With PBEsol, we obtain for the Rh-Pd-Sn compound Rh2PdSn (#225) a volume per atom of 15.2 Å³ per atom.
With r²SCAN+U+rVV10, we obtain for Rb2MnTiBr6 (rubidium manganese titanium bromide) (#51) a density of 4.08 g/cm^3 and an energy above the lowest-energy combination of other phases of -6 meV per atom.
With r²SCAN+rVV10, we obtain for the Rb-Na-Au-Bi compound Rb2NaAu3Bi2 (#160) an E_form of -0.36 eV per atom.
Calculations on TbFe3(BO3)4 (#155) with r²SCAN+U yield a maximum spin polarization of the current over all directions of 0.0 %, a maximal altermagnetic spin-splitting energy of 0.00 eV and an average AM spin splitting of 0.000 eV.
With r²SCAN linear response, Monte Carlo, we obtain for K2Fe4O7 (potassium iron oxide) (#162) a T_N (linear response) of 938 K.
With r2SCAN, we obtain for Ta3B8 (tantalum boride) (#65) a K0 of 278 GPa.
Calculations on Cs2Hf4O9 (cesium hafnium oxide) (#12) with r²SCANh yield a calculated minimum direct band gap of 5.39 eV, a calculated band gap with SOC of 5.35 eV, a density of 7.22 g/cm^3 and an energy above the lowest-energy combination of other phases of 19 meV per atom.
With PBE, we obtain for SrMn2Sb2 (strontium manganese antimonide) (#164) an E_form of -0.30 eV per atom.
Calculations on HfFe6P4 (hafnium iron phosphide) (#187) with r2SCAN yield a calculated band gap of 0.00 eV.
Calculations on Mg6BiSb3 (magnesium bismuth antimonide) (#156) with r²SCAN+rVV10 yield an E_form of -0.44 eV per atom.
With r2SCAN, we obtain for BaMn7O12 (Pm) a highest magnetic moment on any atom of 4.08 Bohr magnetons, a net magnetization of 0.05 T and an energy advantage of parallel spin alignment over the best alternative arrangement of -56 meV per magnetic atom.
With HSE06, we obtain for Na4Li11Nb5O20 (sodium lithium niobium oxide) (#13) a magnetic moment of 0.00 μB per atom.
Calculations on Ca3Fe2O5Br2 (#65) with r²SCAN+rVV10 yield a highest magnetic moment on any atom of 3.58 Bohr magnetons, a net magnetization of 0.00 T and an energy advantage of parallel spin alignment over the best alternative arrangement of -364 meV per magnetic atom.
Calculations on the Gd-Rh-Al compound GdRh2Al3 (#191) with r2SCAN yield an E_form of -0.91 eV per atom.
With r²SCAN+U, we obtain for CuNi(BO3)F (#7) an energy advantage of parallel spin alignment over the best alternative arrangement of -13 meV per magnetic atom.
Calculations on LiBiO2 (lithium bismuth oxide) (#15) with r2SCAN yield a density of 6.08 g/cm^3, an energy above the lowest-energy combination of other phases of 55 meV per atom and a cohesive energy per atom of 3.93 eV per atom.
With r2SCAN, we obtain for the Tc-Al compound Tc2Al3 (#164) a magnetic moment of 0.00 μB per atom.
Calculations on rock-salt HgSe with PBE yield a volume per atom of 24.3 Å³ per atom. When HgSe (F-43m) is measured, the volume is 28.07 Å³/atom (diffraction).
With r²SCAN+rVV10, we obtain for MoO2F (#63) a magnetic moment of 0.00 μB per atom.
With r²SCAN+rVV10, we obtain for Al3CrO4(OH)4 (#6) a highest magnetic moment on any atom of 2.40 Bohr magnetons, a net magnetization of 0.00 T and an energy advantage of parallel spin alignment over the best alternative arrangement of -3 meV per magnetic atom.
Calculations on Na2(OH)2·3H2O (#8) with r²SCAN+rVV10 yield a calculated band gap of 4.67 eV.
With r²SCAN+rVV10, we obtain for K2LiCoBr6 (potassium lithium cobalt bromide) (#225) an E_form of -1.28 eV per atom.
Calculations on ErOBr (#166) with PBE yield an E_form of -2.94 eV per atom.
With r²SCAN+rVV10, we obtain for Rb2CuAuCl6 (rubidium copper gold chloride) (#139) a calculated band gap of 0.19 eV.